With optB86b-vdW, we obtain for a tungsten dopant on a selenium site (W_Se) (site 1 of 3) in hafnium triselenide [P2₁/m] (1 in 24) (remark: doubtful: it includes the strain energy of another functional's geometry) a ΔE_sub of 1.61 eV.
With DFT (LDA), we obtain for Sc2MnFeCGe2 [Cm] a total magnetic moment per atom of 0.11 μB/atom.
Calculations on Hg₂S₄SnZn [P4̄2m] with N12 (remark: doubtful: the cell and its end members may not have kept one structure) yield an alloy formation enthalpy from the P4̄3m parent compounds SnHg₃S₄ and SnZn₃S₄ of -2.930 meV/atom.
Calculations on Zn substituting for Al in V7Al [R-3m] (1 in 4) with DFT (PBEsol) yield an electronic density of states near the Fermi level (within about 0.4 eV) of 1.284 states/eV per atom.
With r2SCAN+SOC, we obtain for AgAu₂ [I4/mmm] an electronic density of states near the Fermi level (within about 0.4 eV) of 0.268 states/eV per atom.
With DFT (PBEsol), we obtain for a neutral calcium vacancy (V_Ca) (site 2 of 3) in Ca₆Mg₂Sr [P4/mmm] (36-atom cell, from the pure elements) a formation energy E_f of 1.08 eV.
With DFT (r2SCAN), we obtain for the (001) surface of Pd4Ag [Immm] (13.8 Å film) an E_vac − EF of 4.95 eV.
With HISS, we obtain for Mo substituting for Sc (next to 3 C) in Sc8C3O [R-3m] (1 in 16) an electronic density of states near the Fermi level (within about 0.4 eV) of 0.425 states/eV per atom.
With DFT (PBEsol), we obtain for W2PtPd3 [Pmm2] (remark: without LO-TO splitting) a highest phonon wavenumber at q = 0 (without LO–TO splitting) of 224 1/cm.
With DFT (r2SCAN), we obtain for neutral antimony on the arsenic site (Sb_As) (site 3 of 4) in Al₃As₂Sb [Pm] (48-atom cell, from the pure elements) a formation energy E_f of 0.73 eV.
Calculations on a neutral barium vacancy (V_Ba) in Al₆BaRh [P4/mmm] (32-atom cell) with DFT (r2SCAN) yield an average outward displacement of the defect's nearest neighbors of -0.055 Å and a maximum displacement of a host atom from its unrelaxed position of 0.179 Å.
Calculations on an antimony dopant on an iron site (Sb_Fe) (site 4 of 4) in Fe₁₃Ge₃ [Pm3̄m] (1 in 26) with DFT (PBEsol) yield a lattice constant a of 5.702 Å, a ⟨d⟩ from the doped site to its 8 NNs of 2.615 Å and a volume change per atom of 4.048 %.
With DFT (r2SCAN), we obtain for a gallium dopant on a silicon site (Ga_Si) in trivanadium silicide [C2] (1 in 8) an electronic density of states near the Fermi level (within about 0.4 eV) of 0.865 states/eV per atom.
With DFT (r2SCAN), we obtain for a (110) slab of CaMgYZn [F4̄3m] (10.4 Å film) an E_vac − EF of 3.48 eV.
With DFT (PBEsol), we obtain for Mo₄N₅Ta [Amm2] an electronic density of states near the Fermi level (within about 0.4 eV) of 0.488 states/eV per atom.
With HISS, we obtain for LaY4Au5 [P4/mmm] an electronic density of states near the Fermi level (within about 0.2 eV) of 0.491 states/eV per atom.
Calculations on a (110) slab of Fe₃PdPt₂ [P4/mmm] (7.6 Å film) with DFT (r2SCAN) yield a total magnetic moment per atom of 1.80 μB/atom.
Calculations on a lithium dopant on a gallium site (Li_Ga) in GaInSc₆ [P4/mmm] (1 in 4) with DFT (r2SCAN) yield a ΔE_sub of 2.25 eV.
With DFT (r2SCAN), we obtain for Al₅As₂Sb₃ [Cm] a lattice constant a of 13.99 Å, a b of 4.228 Å and a lattice parameter c of 10.36 Å.
With DFT (PBEsol), we obtain for BaSe₃Si [C2/m] (remark: doubtful) a conduction-band effective mass of 0.71 m₀.
Calculations on kesterite-type copper zinc tin selenide with DFT (r2SCAN) yield a lattice constant a of 5.698 Å and a lattice parameter c of 11.38 Å. As measured, it has a = 5.68, c = 11.36 Å.
Calculations on Lu substituting for Ca in CaCdPH [P63mc] (1 in 8) with optB86b-vdW yield a calculated largest Eg near the Fermi energy of 1.095 eV and a calculated HOMO-LUMO gap of 0.000 eV.
With hybrid DFT (HSE06), we obtain for scandium monosulphide [P6₃/mmc] an electronic density of states near the Fermi level (within about 0.4 eV) of 0.306 states/eV per atom.
With MEAM (force field), we obtain for the (001) surface of FePt2 [I4/mmm] (17.0 Å film) a surface energy per unit area of 2.23 J m⁻².